Sr2WO5 (Pna21): calculated and measured properties

Band gap. Calculations give 4.49 eV with HSE06, 3.57 eV with r2SCAN+U, 5.44 eV with DD-r2SCANH with spin-orbit coupling and 3.46 eV with r2SCAN. In the lab it is 4.0 eV (powder, UV-vis diffuse reflectance).